Simulation summary

## AlAs₂B₃N₆ in P3m1, trigonal
r2SCAN+D3(BJ) results
density of states within about 0.4 eV of the Fermi level: 0.169 states/eV per atom

## CrOPdSe in Pm, monoclinic, [100] axis strained uniaxially by -1.5%
LDA results
density of states within about 0.4 eV of the Fermi level: 0.662 states/eV per atom
largest spin moment on one atom: 1.909 μB
energy relative to the unstrained cell: 1.253 meV/atom
uniaxial stress, positive in tension: -1.933 GPa

## Ag₅Ni₄Sn₃ in P3m1, trigonal, P = 3 GPa
PBEsol results
density of states within about 0.4 eV of the Fermi level: 0.509 states/eV per atom

## Hf₂NbO₈Zr in Pmm2, orthorhombic
LDA results
remark: doubtful
density of states within about 0.4 eV of the Fermi level: 0.248 states/eV per atom

## TaNbN2 in Pmm2, Pmm2 order with 33% unlike pairs
PBE results
density of states within about 0.4 eV of the Fermi level: 0.087 states/eV per atom
energy relative to the Pmm2 order with 17% unlike pairs: -1.139 meV/atom

## AlSe₄Ta in P6̄m2, hexagonal
PBE+rVV10L results
remark: doubtful
density of states within about 0.4 eV of the Fermi level: 0.685 states/eV per atom

## Mo₂S₇SeV₂ in Pm, monoclinic
revPBE results
density of states within about 0.4 eV of the Fermi level: 0.303 states/eV per atom
spin polarisation near the Fermi level: -21.71 %
largest spin moment on one atom: 0.658 μB

## gamma-cobalt orthosilicate, spin-restricted
PBE results
density of states within about 0.4 eV of the Fermi level: 1.047 states/eV per atom
energy relative to the ferromagnetic start: 837.6 meV per Co atom

## Mo₃S₈Ta in Imm2, orthorhombic, -2.25% equibiaxial strain in (010), other strain components zero
LDA results
density of states within about 0.4 eV of the Fermi level: 0.283 states/eV per atom

## S₅SbTa in Cmcm, orthorhombic
PBEsol results
density of states within about 0.4 eV of the Fermi level: 0.619 states/eV per atom

## Au₂HgSn in P6̄m2, hexagonal, P = 2 GPa
PBEsol results
density of states within about 0.4 eV of the Fermi level: 0.345 states/eV per atom

## MoReSe₉W in P3m1, trigonal
r2SCAN results
remark: doubtful
density of states within about 0.4 eV of the Fermi level: 0.621 states/eV per atom

## Ge₄Si₄Ti₃V in Imm2, orthorhombic, at the lattice parameters of VMo₃Ge₄Si₄
revTPSS results
density of states within about 0.4 eV of the Fermi level: 0.635 states/eV per atom

## In₂Pd₉Sn in P3̄m1, trigonal, at the lattice parameters of Ag₉In₂Sn
WC results
remark: doubtful
density of states within about 0.4 eV of the Fermi level: 0.628 states/eV per atom

## Ir₂O₈RuW in Cmmm, orthorhombic, biaxially strained by +0.5% in the (010) plane
PBE results
density of states within about 0.4 eV of the Fermi level: 0.413 states/eV per atom
energy relative to the unstrained cell: 0.981 meV/atom
mean in-plane stress, positive in tension: 3.055 GPa

## FePt₃ in P4/mmm, tetragonal
PBEsol results
density of states within about 0.4 eV of the Fermi level: 0.948 states/eV per atom
largest spin moment on one atom: 3.225 μB
lab value: FePt3 (Pm-3m): ordered moment 3.3 μB (for Fe, neutron diffraction)

## Cu5Zn8 in I-43m
PBE results
remark: doubtful
density of states within about 0.4 eV of the Fermi level: 0.204 states/eV per atom

## CCo₃Zn in Pm3̄m, cubic, FM state
PBE results
density of states within about 0.4 eV of the Fermi level: 0.876 states/eV per atom
spin polarisation near the Fermi level: -28.33 %
largest spin moment on one atom: 0.388 μB

## Ge7SiC8 in P3m1
rev-vdW-DF2 results
density of states within about 0.4 eV of the Fermi level: 0.172 states/eV per atom

## LaRu₆Si₄Y in Pmmm, orthorhombic, biaxially strained by -1% in the (010) plane
PBEsol results
density of states within about 0.4 eV of the Fermi level: 0.724 states/eV per atom
energy relative to the unstrained cell: 3.387 meV/atom
mean in-plane stress, positive in tension: -3.381 GPa

## BaCo₂Li₉ in P6/mmm, hexagonal
PBEsol results
density of states within about 0.4 eV of the Fermi level: 0.766 states/eV per atom
spin polarisation near the Fermi level: -43.21 %
largest spin moment on one atom: 1.373 μB

## WSb2 in Pnnm
WC results
density of states within about 0.4 eV of the Fermi level: 0.752 states/eV per atom

## CoMn₂Ni in Pmmm, orthorhombic, +2.4% equibiaxial strain in (010), other strain components zero
PBE results
remark: doubtful: the average over energy may be far from the value at the Fermi level itself, and can even change the other way
density of states within about 0.4 eV of the Fermi level: 1.292 states/eV per atom
spin polarisation near the Fermi level: -16.74 %

## AuBi₆Ga₃In₂ in P3m1, trigonal
LDA results
density of states within about 0.4 eV of the Fermi level: 0.308 states/eV per atom

## CNNbZr in P4mm, tetragonal, [001] axis strained uniaxially by -3%
PBE results
density of states within about 0.4 eV of the Fermi level: 0.372 states/eV per atom
energy relative to the unstrained cell: 20.98 meV/atom
uniaxial stress, positive in tension: -20.23 GPa

## Hf₃Nb₂O₁₀ in I4/mmm, tetragonal
LDA results
density of states within about 0.4 eV of the Fermi level: 0.547 states/eV per atom

## Hf₃N₆Ti₂Zr in Pm, monoclinic, biaxially strained by -1.5% in the (001) plane
PBE results
density of states within about 0.4 eV of the Fermi level: 0.361 states/eV per atom
energy relative to the unstrained cell: 7.505 meV/atom
mean in-plane stress, positive in tension: -7.218 GPa

## B₂FeIr₂Mo in Pmn2₁, orthorhombic, +2% equibiaxial strain in (010), other strain components zero
PBEsol results
density of states within about 0.4 eV of the Fermi level: 0.620 states/eV per atom
spin polarisation near the Fermi level: -8.91 %
largest spin moment on one atom: 2.317 μB
energy relative to the unstrained cell: 17.57 meV/atom
mean in-plane stress, positive in tension: 12.26 GPa

## MoN₂Nb in P3̄m1, trigonal, at the lattice parameters of VMoN₂
PBEsol results
density of states within about 0.4 eV of the Fermi level: 0.365 states/eV per atom

## Fe (iron) in I4/mmm, tetragonal, [100] axis strained uniaxially by -0.8%
PBEsol results
density of states within about 0.4 eV of the Fermi level: 1.292 states/eV per atom
largest spin moment on one atom: 1.559 μB
lab value: unstrained Fe (fcc, Fm-3m): ordered moment 0.7 μB (for Fe, metastable fcc phase)

## VTa5C6 in P-3m1
PBE results
density of states within about 0.4 eV of the Fermi level: 0.356 states/eV per atom

## AlC₄SiTi₆ in P6̄m2, hexagonal
PBEsol results
density of states within about 0.4 eV of the Fermi level: 0.305 states/eV per atom